{"compound": "Mo2RhNi", "space_group": "Pmmm", "method": "DFT (r2SCAN)", "V/N [Å^3/atom]": 14}
{"compound": "ScInSe2", "space_group": "P63/mmc", "system": "+1% biaxial strain in the (0001) plane", "method": "DFT (PBEsol)", "V/N [Å^3/atom]": 24}
{"compound": "CaRuGa2", "space_group": "No. 123", "method": "WC", "V/N [Å^3/atom]": 18}
{"compound": "Ag3Ga", "space_group": "Pm-3m", "method": "DFT-LDA", "V/N [Å^3/atom]": 16}
{"compound": "Al3BN2P2", "space_group": "No. 156", "method": "vdW-DF-cx", "V/N [Å^3/atom]": 13}
{"compound": "MgZnO2", "space_group": "No. 141", "method": "rigid-ion Morse (force field)", "V/N [Å^3/atom]": 9}
{"compound": "ScTiP", "space_group": "No. 129", "method": "MACE-MPA-0 (machine-learned potential)", "V/N [Å^3/atom]": 16}
{"compound": "MgIrGa", "space_group": "No. 107", "method": "HISS", "V/N [Å^3/atom]": 15}
{"compound": "VInF3", "space_group": "Pm-3m", "method": "PBE0", "V/N [Å^3/atom]": 15}
{"compound": "TaNi6Sn", "space_group": "No. 123", "system": "(110)-plane biaxial strain: -2%", "method": "DFT (r2SCAN)", "V/N [Å^3/atom]": 12}
{"compound": "Cs2MgI3Cl", "space_group": "Immm", "method": "r2SCAN+D4", "V/N [Å^3/atom]": 41}
{"compound": "AgAlSe2", "space_group": "No. 84", "method": "PET-OMAD-S (machine-learned potential)", "V/N [Å^3/atom]": 28, "experiment": "AgAlSe2 (I-42d): volume 23.83 Å³/atom (diffraction)"}
{"compound": "PdNi2Sn4", "space_group": "R-3m", "method": "DFT (PBEsol)", "V/N [Å^3/atom]": 19}
{"compound": "KAgF2", "space_group": "No. 166", "method": "DFT-LDA", "V/N [Å^3/atom]": 19}
{"compound": "Sr4Zr3PbO12", "space_group": "P-1", "method": "SevenNet-0 (machine-learned potential)", "V/N [Å^3/atom]": 15}
{"compound": "CsLiOsO4", "space_group": "No. 82", "method": "DFT (PBEsol)", "V/N [Å^3/atom]": 21}
{"compound": "Pb2SnSTeSe", "space_group": "No. 5", "method": "DFT (r2SCAN)", "V/N [Å^3/atom]": 30}
{"compound": "Cu4Zn2Ge2Se5S3", "space_group": "No. 1", "method": "DFT (r2SCAN)", "V/N [Å^3/atom]": 21}
{"compound": "Cs3SbTe3", "space_group": "No. 160", "method": "DFT (r2SCAN)", "V/N [Å^3/atom]": 49}
{"compound": "NaRhS2", "space_group": "R-3m", "method": "DFT (PBEsol)", "V/N [Å^3/atom]": 21}
{"compound": "Co2NiSn2", "space_group": "R3m", "method": "hybrid DFT (HSE06)", "V/N [Å^3/atom]": 14}
{"compound": "Mn2YBiO6", "space_group": "No. 146", "method": "HISS", "V/N [Å^3/atom]": 12}
{"compound": "Ba2ScAsS3O3", "space_group": "Fmm2", "method": "DFT (r2SCAN)", "V/N [Å^3/atom]": 19}
{"compound": "Ba2Y2O5", "space_group": "C2/m", "method": "DFT (r2SCAN)", "V/N [Å^3/atom]": 17}